Q: What does HSE06@PBE give for a sheet of GeP [C2/m] (1 layer)?
A: The calculated energy band gap is 2.3 eV.
Measurements on bulk GeP (C2/m) find a band gap of 0.9 eV.